DFT results

Cd2SnMgO4 (space group P4mm), at 10 GPa
functional: PBE
computed minimum direct band gap: 1.125 eV

RuO4 (space group C2/c, No. 15)
functional: HSE06@PBE
computed minimum direct band gap: 3.773 eV

W2S3Se (space group P3m1), +2.4% biaxial strain in the (0001) plane
functional: PBE+D3(BJ)
computed minimum direct band gap: 1.134 eV

ordered Hf0.5Zr0.5GeO4 (space group Pmm2, No. 25), under an applied pressure of 4 GPa
functional: HSE06@PBE
computed minimum direct band gap: 2.570 eV

ZrPtS4 (space group C2/m, No. 12), ε_[001] = -1.6%, uniaxial
functional: PBE0@PBE
computed minimum direct band gap: 2.148 eV

In3ScO6 (space group R3, No. 146), -3% equibiaxial strain in (0001), other strain components zero
functional: PBEsol
computed minimum direct band gap: 2.355 eV

TaBiV2O10 (space group Pm, No. 6)
functional: HSE06
computed minimum direct band gap: 1.850 eV

ordered Ga0.5Al0.5N (space group R-3m, No. 166)
functional: HSE06@PBE
computed minimum direct band gap: 4.170 eV

wurtzite InAs, (0001) biaxial strain, ε = -1%
functional: HSE06
computed minimum direct band gap: 0.530 eV
experimental value: InAs (wurtzite, P63mc): band gap 0.44 eV (nanostructure, 300 K, polarized photocurrent spectroscopy)

GeP, free-standing 2D crystal, biaxial in-plane strain ε = +0.75%
functional: WC
computed minimum direct band gap: 1.844 eV

SiO2 (space group I41/amd, No. 141), (100) biaxial strain, ε = +1.5%
functional: HSE06@PBE
computed minimum direct band gap: 8.492 eV
experimental value: unstrained SiO2 (P42/mnm): optical gap 8.75 eV (single crystal, 290 K, optical absorption threshold)

Mg2SnBr6, sheet
functional: HSE06@PBE
computed minimum direct band gap: 4.013 eV

ordered Si0.5Ge2.5N4 (space group Pm, No. 6), (001) biaxial strain, ε = -0.75%
functional: HSE06@PBE
computed minimum direct band gap: 4.120 eV

ordered Ca0.5Sr0.5SnO3 (space group I-42m, No. 121)
functional: r2SCAN+rVV10
computed minimum direct band gap: 2.894 eV

SiGe3O8 (space group C2), +2% uniaxial strain along [010], other dimensions held
functional: r2SCAN
computed minimum direct band gap: 4.459 eV

FeSi-type RuSi (space group P213, No. 198)
functional: PBE0
remark: doubtful: the step to a band edge, which was taken from another method's bands, may not hold here
computed minimum direct band gap: 1.419 eV
experimental value: band gap 0.26 eV (electrical transport)

Ru4GeSi3 (space group R3), +3.6% biaxial strain in the (11-20) plane, other dimensions held
functional: PBEsol
remark: doubtful: the gap is so narrow that the bands may be crossed or inverted
computed minimum direct band gap: 0.198 eV

Ga6TeSe2S3, free-standing 2D crystal, +1.6% uniaxial strain along the shortest lattice vector
functional: HSE06@PBE
computed minimum direct band gap: 2.607 eV

PI3 (space group R-3), -1.5% uniaxial strain along [1-100]
functional: r2SCAN+D3(BJ)
computed minimum direct band gap: 2.435 eV

ordered Sn0.5Ge0.5Te (space group R-3m, No. 166), +4.5% [1-100]/[0001] shear strain
functional: B3LYP
computed minimum direct band gap: 0.731 eV

zinc-blende GaAs (space group F-43m), +2% uniaxial strain along [110]
functional: PBE+D3(BJ)
computed minimum direct band gap: 0.280 eV
experimental value: unstrained GaAs (zincblende, F-43m): band gap 1.4 eV

ordered MoSe0.25Te1.75 (space group Pm, No. 6)
functional: GLLB-SC
computed minimum direct band gap: 1.162 eV

CuAgBr2 (space group P-4m2, No. 115)
functional: GW (G0W0 from PBE)
computed minimum direct band gap: 1.069 eV

Ti2RuFeO6 (space group R3)
functional: RPBE
computed minimum direct band gap: 0.652 eV

Ba2OCl2 (space group Ibam, No. 72)
functional: PBE0@PBE
computed minimum direct band gap: 5.480 eV

Al3As2Sb (space group P3m1, No. 156), +1% equibiaxial strain in (0001), other strain components zero
functional: PBE0@PBE
computed minimum direct band gap: 1.651 eV

YAlO3 (space group R-3c)
functional: GW (G0W0 from PBE)
computed minimum direct band gap: 7.210 eV

2H-WSe2 (space group P63/mmc)
functional: GW (G0W0 from PBE)
remark: doubtful
computed minimum direct band gap: 2.182 eV
experimental value: smallest direct gap 1.71 eV (2H, 77 K, A exciton transition energy, exciton binding not added)

CdSnO2 (space group P4mm, No. 99)
functional: HSE06@PBE
computed minimum direct band gap: 1.426 eV

SnHfO2S (space group P4/mmm, No. 123)
functional: PBE
computed minimum direct band gap: 0.708 eV

4H-SiC, (0001) biaxial strain, ε = -2.4%
functional: HSE06@PBE
computed minimum direct band gap: 4.327 eV
experimental value: unstrained SiC (3C, F-43m): smallest direct gap 6.0 eV (298 K)

ordered In0.25Ga0.25Al0.5N (space group P-42m, No. 111)
functional: HSE06
computed minimum direct band gap: 3.124 eV